Computed values

Crystal & Symmetry & System & Theory & Remark & Result & lab value \\
\hline
B1 RbH & - & - & DFT-r2SCAN & - & atomic volume 27.1 A^3/atom & volume 27.35 Å³/atom (298 K, diffraction) \\
Cr2GaC & P63/mmc & - & r2SCAN+D4 & - & m_spin(Cr) 1.81 μB & - \\
C-type Y2O3 & - & on the r2SCAN structure & G0W0 from HSE06 & - & computed E_gap 6.65 eV & band gap 5.6 eV (approximate value) \\
B2 AlCo & - & - & r2SCAN0 & - & a 2.909 Å & a = 2.854 Å (β) \\
monoclinic CuCaP2O7 & P21/c & - & RPBE & - & a 5.400 Å; b-axis lattice constant 8.262 Å; c lattice constant 13.689 Å; β 110.60 degrees & - \\
cubic In3La & Pm-3m & - & optB88-vdW & - & atomic volume 27.4 A^3/atom & - \\
cubic Cd4As2I3 & Pa-3 & - & HSE06+D3 & - & computed E_gap 2.28 eV & - \\
KF & Fm-3m & - & revPBE & of the electrons alone, at long wavelengths & RI 1.37; refractive index anisotropy (Δn) 0.000 & refractive index 1.355 (cubic, single crystal, at 2000 nm, 298 K) \\
rock-salt EuTe & Fm-3m & - & PBE+D3 & - & bulk modulus B0 38 GPa & bulk modulus 40 GPa (high-pressure compression) \\
tetragonal CuSr2O2Cl2 & I4/mmm & - & RPBE & it relaxed far from the starting structure & m_spin(Cu) 0.00 μB & ordered moment 0.34 μB (K2NiF4 type, single crystal, for Cu, 10 K, neutron diffraction) \\
blue bronze Mo10K3O30 & - & - & RPBE & - & longitudinal sound velocity 3.99 km s⁻¹; transverse sound velocity vt 2.29 km s⁻¹; Debye temperature 238 K & K0.30MoO3 (alloy, C2/m): Debye temperature 320 K (calorimetric, low-temperature specific heat) \\
spinel Cr2FeS4 & Fd-3m & - & r2SCANh & - & a 10.015 Å & a = 9.966 Å (daubreeite, spinel type, 298 K, X-ray diffraction) \\
NbI5 & P-1 & - & HSE06, corrected for spin-orbit coupling & - & computed minimum direct band gap 1.53 eV & - \\
rock-salt SrO & Fm-3m & - & r2SCAN0 & - & ΔHf -2.96 eV atom⁻¹ & formation enthalpy -592 kJ/mol (NaCl type, 298 K) \\
rock-salt NaBr & Fm-3m & on the r2SCAN+rVV10 structure & RPA & - & ΔHf -1.88 eV atom⁻¹ & formation enthalpy -361 kJ/mol (compiled standard enthalpy) \\
Nd3Ga3Ge2O10S3 & P-62c & - & PBE0 & - & atomic volume 15.4 A^3/atom & - \\
half-Heusler CoTiSb & - & - & r2SCANh & - & bulk modulus B0 162 GPa & - \\
monoclinic Mo2Bi2O9 & P21/c & - & DFT-r2SCAN & - & a 11.875 Å; b-axis lattice constant 10.834 Å; c lattice constant 16.846 Å; β 134.59 degrees & - \\
Al2W3O12 & Pbcn & - & PBEsol, harmonic, on the crystal relaxed again in that & without LO-TO splitting & maximum zone-center phonon frequency (no LO-TO splitting) 1039 cm-1 & - \\
MgIn2S4 & Imma & - & BLYP & - & a 7.840 Å; b-axis lattice constant 7.789 Å; c lattice constant 10.993 Å & - \\
A15 Cr3Si & - & - & B3LYP & in the listed cell's axes, as a mean over any domains of the calculated R-3c structure & elastic stiffness c11 147 GPa; elastic stiffness c12 55.7 GPa; elastic stiffness c13 55.7 GPa; elastic stiffness c33 147 GPa; elastic stiffness c44 73.8 GPa; elastic stiffness c66 73.8 GPa & C11 415.5 GPa (single crystal, ultrasonic wave speeds), C12 98.7 GPa, C44 129 GPa \\
rhombohedral VCl3 & R-3 & - & r2SCAN+D3 & - & a 6.074 Å; c lattice constant 17.336 Å & a = 6.045, c = 17.45 Å (X-ray diffraction) \\
Co2FeSi & Fm-3m & - & r2SCAN0 & - & m_spin(Co) 1.62 μB; m_spin(Fe) 3.38 μB & ordered moment 1.2 μB (L2_1 full Heusler, for Co, 300 K, XMCD at L2), ordered moment 2.6 μB (L2_1 full Heusler, for Fe, 300 K, XMCD at L2) \\
orthorhombic MnBaF4 & Cmc21 & - & PBE+D3 & - & ΔHf -3.14 eV atom⁻¹ & - \\
kesterite ZnCu2GeSe4 & - & on the r2SCAN structure & DD-r2SCANH with spin-orbit coupling & - & computed minimum direct band gap 0.77 eV & band gap 1.38 eV (powder, diffuse reflectance) \\
Mn2Ti Laves phase & - & - & HSE06+D3 & - & atomic volume 15.7 A^3/atom & volume 13.27 Å³/atom (diffraction) \\
alpha-MnSO4 & - & - & revPBE+D3 & D3 may have made this false; in its own antiferromagnetic order & net magnetization 0.00 Bohr magnetons per atom & - \\
Nb2CAs MAX phase & P63/mmc & - & HSE06+D3 & - & rigidity modulus μ of the isotropic aggregate 158 GPa; polycrystalline Young's modulus E 393 GPa; polycrystalline Poisson's ratio ν 0.239; elastic stiffness c11 411 GPa; elastic stiffness c12 127 GPa; elastic stiffness c13 191 GPa & - \\
normal spinel Al2MgO4 & - & - & DFT-HSE06 & - & bulk modulus B0 202 GPa & bulk modulus 194 GPa (spinel, high-pressure structure study) \\
β-Ge3N4 & - & - & AM05 & - & a 8.052 Å; c lattice constant 3.081 Å & a = 8.032 Å (powder diffraction) \\
sursassite (Mn2Al3Si3O14H3) & - & - & revPBE+D3 & D3 may have made this false & atomic volume 9.1 A^3/atom & volume 9.33 Å³/atom (diffraction) \\
hexagonal Laves phase Fe2Ta & - & - & vdW-DF3-opt2 & - & m_spin(Ta) 0.08 μB; m_spin(Fe) 0.96 μB & - \\